Calculated properties

At the BLYP level, KNaTe (001) (space group #62) (film 4.7 angstroms in thickness) (remark: doubtful) shows a calculated VBM–CBM gap of 2.4 eV.
According to HSE06@PBE, Al2As3Ga (100) (space group #119) (film 8.1 angstroms in thickness) has a calculated VBM–CBM gap of 1.8 eV.
According to r²SCAN, gallium arsenide (GaAs) has a calculated VBM–CBM gap of 0.7 eV. In experiments on it, the band gap is 1.4 eV (300 K).
According to GGA-PBE, Al2Ru3Ti (space group #164) has a calculated VBM–CBM gap of 0.0 eV.
At the r²SCAN level, CdInO4Sc (11-20) (space group #160) (film 3.5 angstroms in thickness) shows a calculated VBM–CBM gap of 2.4 eV.
According to LDA, Al2AsGa3Sb4 (100) (space group #44) (film 8.6 angstroms in thickness) has a calculated VBM–CBM gap of 0.4 eV.
At the r²SCAN+D4 level, rosiaite-type calcium metaantimonate (11-20) (film 8.0 angstroms in thickness) shows a calculated VBM–CBM gap of 2.4 eV. Experiment gives bulk CaSb2O6 (layered structure, P-31m) a band gap of 3.6 eV.
According to PBE0@PBE, a two-dimensional structure of Ge5S4Se4Sn3 (space group #6) (2-layer-thick film) has a calculated VBM–CBM gap of 1.6 eV.
According to r²SCAN, AsGa3P2 (space group #8) has a calculated VBM–CBM gap of 1.8 eV.
According to HSE06@PBE, cubic Rb2GeF6 (space group Fm-3m) has a calculated VBM–CBM gap of 8.2 eV.
At the HSE06@PBE level, Ba2O9SrZr3 (space group #164) shows a calculated VBM–CBM gap of 5.0 eV.
At the HSE level, SnSi5C6 (space group Pm) shows a calculated VBM–CBM gap of 1.7 eV.
At the r²SCAN0 level, Pb4S2SeTe (11-20) (space group #160) (film 6.6 angstroms in thickness) shows a calculated VBM–CBM gap of 1.9 eV.
According to HSE06@PBE, a sheet of 2H-SnS2 (space group P-3m1) (1 layer) has a calculated VBM–CBM gap of 2.4 eV. As measured, SnS2 (P-3m1) has a band gap of 2.27 eV (monolayer).
At the HSE03 level, As4GaIn3 (space group #156) shows a calculated VBM–CBM gap of 0.2 eV. As measured, In0.75Ga0.25As (alloy, F-43m) has a band gap of 0.57 eV (12 K, band-to-band photoluminescence peak).
At the PW91 level, Na8O12SnTi3 (space group #5) shows a calculated VBM–CBM gap of 3.0 eV.
According to RPBE, L12 Ir3Nb has a calculated VBM–CBM gap of 0.0 eV.
At the HSE06@PBE level, a sheet of Hf2SnS6 shows a calculated VBM–CBM gap of 2.0 eV.
According to SCAN, chalcopyrite cadmium germanium arsenide (110) (film 8.6 angstroms in thickness) has a calculated VBM–CBM gap of 0.7 eV. Measurements on bulk CdGeAs2 (I-42d) find a band gap of 0.57 eV.
According to PBE+rVV10L, the (110) face of sodium chloride (NaCl) (film 18.1 angstroms in thickness) has a calculated VBM–CBM gap of 4.2 eV. When bulk NaCl (Fm-3m) is measured, the band gap is 8.97 eV.
At the GGA-PBE level, NbW (space group #67) shows a calculated VBM–CBM gap of 0.0 eV.
At the HSE06+D3(BJ) level, Ag4Br3Cl (space group P-43m) shows a calculated VBM–CBM gap of 2.5 eV.
At the RPBE level, the (001) face of molybdenum (Mo) (film 9.4 angstroms in thickness) shows a calculated VBM–CBM gap of 0.0 eV. In the lab, bulk Mo (Im-3m) shows a band gap of 0 eV (a metal, no gap).
At the r²SCAN+D3(BJ) level, a two-dimensional structure of In2SSe (space group #160) (4-layer-thick film) shows a calculated VBM–CBM gap of 1.1 eV.